DFT results

| compound | space group | system | lab value | theory | result |
|---|---|---|---|---|---|
| Ag2 Ge1 Hg1 Te4 | No. 82 | - | - | optB88-vdW | volume 33 A^3/atom |
| Fe4 Hf1 Si3 | No. 123 | -1% biaxial strain in the (001) plane | - | r²SCAN | lowest Γ-point phonon frequency excluding acoustic modes (imaginary reported as negative) 182.4 cm⁻¹ |
| ordered Mg$_{0.5}$Cd$_{0.5}$PbP$_{2}$ | No. 82 | - | - | r2SCAN+rVV10 | harmonic average of the effective mass of holes over crystal directions 0.102 m₀ |
| Sc3 Zn1 | No. 139 | - | - | PET-OMat-S (machine-learned potential) | volume 22 A^3/atom |
| 8H-ZnS | P63mc | -0.8% biaxial strain in the (11-20) plane | unstrained ZnS (8H, P63mc): band gap = 3.83 eV | GW (G0W0 from r2SCAN) | theoretical band gap E$_{g}$ 3.7 eV |
| Al2 As1 Ga2 N3 | No. 35 | - | - | r²SCAN | ΔH$_{f}$ -0.6 eV per atom |
| La4Au3Zn | P4/mmm | at 8 GPa | - | MS-PBEl | DOS within ~0.2 eV of E$_{F}$ 0.801 states/eV per atom |
| Cu1 Hf1 Ir1 | No. 63 | -2.25% biaxial strain in the (010) plane, other dimensions held | - | HSE06 | DOS within ~0.2 eV of E$_{F}$ 0.441 states/eV per atom; energy difference ΔE with respect to the unstrained lattice 23.55 meV/atom; average in-plane normal stress (+ tensile, − compressive) -11.06 GPa |
| TaNbAs2O10 | Amm2 | on the lattice of TaNbV2O10 | - | N12 | average ε$_{∞}$ 3.753; polarization-averaged long-wavelength refractive index 1.937 |
| Ag2 Be1 Sn1 Te4 | No. 121 | - | - | r²SCAN | length of lattice vector a 6.087 Å; lattice constant c 13.10 Å; mass per unit volume 5.841 g/cm³; average nearest-neighbor distance 2.598 Å; min. Ag–1NN distance 2.770 Å; longest Ag–neighbour distance in the first coordination sphere 2.770 Å |
| ScInAl2N4 | P-4m2 | at 10 GPa | - | DD-r2SCANH | theoretical minimum direct band gap 3.951 eV |
| L10 CoPt | - | -1% uniaxial strain along [001] | unstrained CoPt (P4/mmm): volume = 13.34 Å³/atom (diffraction) | optB88-vdW | volume 13 A^3/atom |